NiAs-type VP (P63/mmc): calculated and measured properties

Formation energy
- experiment: -255.2 kJ/mol, or -1.322 eV/atom (formation enthalpy, 298 K, relative to red phosphorus)
- calculated, r²SCAN: -0.918 eV/atom
- calculated, optB86b-vdW: -0.862 eV/atom
- calculated, DFT-LDA: -0.948 eV/atom
- calculated, MACE-MPA-0 (machine-learned potential): -0.822 eV/atom
- calculated, PBE+D3(BJ)-ATM: -0.922 eV/atom
- calculated, PET-MAD-S 1.6 (machine-learned potential): -0.9 eV/atom
- calculated, SevenNet-0 (machine-learned potential): -0.829 eV/atom
- calculated, GGA-PBEsol: -0.924 eV/atom
- calculated, r2SCAN+rVV10: -0.932 eV/atom
- calculated, PET-OMAD-S (machine-learned potential): -0.917 eV/atom
- calculated, PET-OMat-S (machine-learned potential): -0.836 eV/atom
- calculated, GGA-PBE: -0.838 eV/atom

Volume
- experiment: 13.62 Å³/atom (diffraction)
- calculated, optB86b-vdW: 13.22 Å³/atom
- calculated, optB88-vdW: 13.6 Å³/atom
- calculated, PBE+D3(BJ)-ATM: 12.86 Å³/atom
- calculated, PET-OMat-S (machine-learned potential): 13.27 Å³/atom
- calculated, SevenNet-0 (machine-learned potential): 13.39 Å³/atom
- calculated, GGA-PBE: 13.36 Å³/atom
- calculated, MACE-MPA-0 (machine-learned potential): 13.18 Å³/atom
- calculated, r2SCAN+rVV10: 13.84 Å³/atom
- calculated, PET-MAD-S 1.6 (machine-learned potential): 13.29 Å³/atom
- calculated, GGA-PBEsol: 12.88 Å³/atom
- calculated, DFT-LDA: 12.66 Å³/atom
- calculated, PET-OMAD-S (machine-learned potential): 12.87 Å³/atom
- calculated, r²SCAN: 13.99 Å³/atom
- calculated, CHGNet 0.3.0 (machine-learned potential): 13.26 Å³/atom